{"compound": "Zr6PtPd", "space_group": "I4/mmm", "method": "DFT (r2SCAN)", "lattice parameter a [Å]": 4.715, "c-axis lattice parameter [Å]": 14.87, "mass per unit volume [g/cm3]": 8.526, "average nearest-neighbour interatomic distance [Å]": 2.947, "shortest interatomic distance d_min [Å]": 2.889}
{"compound": "CuAu-type IrNb", "method": "DFT (r2SCAN)", "lattice parameter a [Å]": 2.860, "c-axis lattice parameter [Å]": 3.874, "observed": "a = 2.848, c = 3.859 Å (diffraction)"}